the barium copper selenide BaCu2Se2 (Pnma, No. 62) was studied in PBEsol, where its a-axis lattice constant equals 9.412 Å, its b equals 4.144 Å, its c-axis lattice parameter equals 10.64 Å, its density equals 6.761 g/cm3, its mean nearest-neighbour (NN) spacing equals 2.581 Å and its shortest interatomic distance d_min equals 2.424 Å. Experiment gives it a = 9.575, b = 4.202, c = 10.755 Å (295 K, powder XRD, on the paper's own axes).